BiAsSe3 (P21/m), electrons by r²SCAN + SOC (remark: The undoped crystal's own electrons and holes change the coefficient by 10 μV/K or more up to 10¹⁹ per cm³ at 600 K and up to 10²⁰ at 900 K, and the second set's often at heavier doping and lower temperature too. Those values hang on the gap, and on giving electrons and holes the same relaxation time. r2SCAN usually makes a gap too narrow. HSE06 gives these bands a gap of 0.67 eV) -> thermopower at 600 K for a doping level of 1e+18 cm⁻³ -227 uV/K, thermopower at 600 K for a doping level of 1e+19 cm⁻³ -340 uV/K, thermopower at 600 K for a doping level of 1e+20 cm⁻³ -186 uV/K, thermopower at 600 K for a doping level of 1e+21 cm⁻³ -88 uV/K
LaRhSn (#189) by r2SCAN meta-GGA -> λep 0.99, Σλ_ν/λ for the three lowest phonon branches (ν = 1–3) 21 %, Tc 7.2 K, anisotropic superconducting transition temperature 7.8 K, McMillan Tc 7.3 K, Tc (Allen-Dynes) 7.6 K [experiment: electron–phonon coupling constant 0.57 (single crystal, by McMillan's formula, McMillan formula with mu* = 0.15), superconducting temperature 2 K (ZrNiAl type, polycrystal, resistivity)]
Th2N2S (#164), at 300 K by r2SCAN meta-GGA -> upper cut-off frequency enclosing 50% of the integrated spectral thermal conductivity κ(ω) 64 cm^-1, upper cut-off frequency enclosing 90% of the integrated spectral thermal conductivity κ(ω) 133 cm^-1
Mn2CoSb (#44) by r2SCAN meta-GGA -> mean vibrational wavenumber of the Mn sublattice 170 cm^-1, mean vibrational wavenumber of the Co sublattice 119 cm^-1, mean vibrational wavenumber of the Sb sublattice 131 cm^-1
Ag2CdGeTeSe3 (#8) by r²SCAN + SOC (remark: The undoped crystal's own electrons and holes change the coefficient by 10 μV/K or more up to 10¹⁸ per cm³ at 300 K, up to 10¹⁹ at 600 K and up to 10²⁰ at 900 K, and the second set's often at heavier doping and lower temperature too. Those values, of which some even have their sign reversed, hang on the gap, and on giving electrons and holes the same relaxation time. r2SCAN usually makes a gap too narrow. HSE06 gives these bands a gap of 0.65 eV) -> intrinsic electrical conductivity in the most conductive direction divided by the relaxation time at 300 K 0.058 ×10¹⁸ per Ω m s, intrinsic electrical conductivity in the most conductive direction divided by the relaxation time at 600 K 0.75 ×10¹⁸ per Ω m s, intrinsic electrical conductivity in the most conductive direction divided by the relaxation time at 900 K 2.1 ×10¹⁸ per Ω m s, undoped σ/τ along the second-best conducting axis at 300 K 0.036 ×10¹⁸ per Ω m s, undoped σ/τ along the second-best conducting axis at 600 K 0.48 ×10¹⁸ per Ω m s, undoped σ/τ along the second-best conducting axis at 900 K 1.4 ×10¹⁸ per Ω m s
YBiSe3 (#11), holes in the valence band by r²SCAN + SOC (remark: The undoped crystal's own electrons and holes change the coefficient by 10 μV/K or more up to 10¹⁸ per cm³ at 900 K, and the second set's often at heavier doping and lower temperature too. Those values hang on the gap, and on giving electrons and holes the same relaxation time. r2SCAN usually makes a gap too narrow. HSE06 gives these bands a gap of 1.04 eV) -> thermopower at 300 K for a doping level of 1e+18 cm⁻³ 484 uV/K, thermopower at 300 K for a doping level of 1e+19 cm⁻³ 287 uV/K, thermopower at 300 K for a doping level of 1e+20 cm⁻³ 106 uV/K, thermopower at 300 K for a doping level of 1e+21 cm⁻³ 43 uV/K
NaCaFeAmO6 (#216) by r²SCAN+U (remark: has imaginary modes; may be too low, without LO-TO splitting) -> maximum phonon frequency 723 cm^-1
LaSe2 (lanthanum diselenide) (#129), conduction electrons by r²SCAN + SOC (remark: The undoped crystal's own electrons and holes change the coefficient by 10 μV/K or more up to 10²¹ per cm³ at 300 K, up to 10²¹ at 600 K and up to 10²¹ at 900 K, and the second set's often at heavier doping and lower temperature too. Those values, of which some even have their sign reversed, hang on the overlap, and on giving electrons and holes the same relaxation time. r2SCAN can close a real gap) -> thermopower at 600 K for a doping level of 1e+18 cm⁻³ 2 uV/K, thermopower at 600 K for a doping level of 1e+19 cm⁻³ 2 uV/K, thermopower at 600 K for a doping level of 1e+20 cm⁻³ 2 uV/K, thermopower at 600 K for a doping level of 1e+21 cm⁻³ 4 uV/K
calcite-type scandium borate, conduction electrons by r²SCAN + SOC -> thermopower at 300 K for a doping level of 1e+18 cm⁻³ -645 uV/K, thermopower at 300 K for a doping level of 1e+19 cm⁻³ -447 uV/K, thermopower at 300 K for a doping level of 1e+20 cm⁻³ -253 uV/K, thermopower at 300 K for a doping level of 1e+21 cm⁻³ -94 uV/K
orthorhombic antiperovskite Ba3GeO, XPS O 1s signal, reference: IrO2, in space group 136 by r2SCAN meta-GGA -> VBM-referenced binding energy (BE) 529.25 eV, core-level shift (CLS) -0.75 eV, initial-state term of the binding energy shift ΔEB -1.44 eV, final-state screening contribution to the chemical shift 0.70 eV
Ru2AsP3 (#6) by r2SCAN meta-GGA (remark: signs depend on the cell's orientation) -> r11 (ionic) -0.31 pm/V, r21 (ionic) -0.62 pm/V, r33 (ionic) -0.25 pm/V, r31 (ionic) -0.39 pm/V, r62 (ionic) -0.15 pm/V, r13 (ionic) -0.26 pm/V
Cu4CdZnSn2S8 (#111) by r2SCAN meta-GGA -> maximum longitudinal piezoelectric stress coefficient 0.26 C/m², maximum d33 over all directions 3.3 pC/N, highest shear-mode piezoelectric charge coefficient 7.1 pC/N, magnitude of the hydrostatic piezoelectric coefficient dh 0.0 pC/N, highest longitudinal piezoelectric coefficient g 29.8 mV m/N, maximum k_t² 0.5 %
CaBi2TiO6 (#146) by r2SCAN meta-GGA -> maximum squared thickness-shear coupling factor 62.4 %, largest effective transverse piezoelectric coefficient of a clamped film 5.86 C/m², largest piezoelectric energy harvesting (PEH) figure of merit 65.0 GPa
CuCrS2 (copper chromium disulfide) (#160) by r²SCAN and PBEsol+U (remark: signs depend on the cell's orientation) -> e15 component of the piezoelectric stress tensor 0.04 C/m², e22 component of the piezoelectric stress tensor -0.15 C/m², e31 component of the piezoelectric stress tensor -0.01 C/m², e33 component of the piezoelectric stress tensor -0.33 C/m²
Ba2MgSb2 (Ibam), at 600 K by r²SCAN+rVV10 -> upper cut-off frequency enclosing 50% of the integrated spectral thermal conductivity κ(ω) 33 cm^-1, upper cut-off frequency enclosing 90% of the integrated spectral thermal conductivity κ(ω) 84 cm^-1
perovskite barium hafnium sulfide, conduction electrons by r²SCAN + SOC -> thermopower at 600 K for a doping level of 1e+18 cm⁻³ -598 uV/K, thermopower at 600 K for a doping level of 1e+19 cm⁻³ -403 uV/K, thermopower at 600 K for a doping level of 1e+20 cm⁻³ -228 uV/K, thermopower at 600 K for a doping level of 1e+21 cm⁻³ -78 uV/K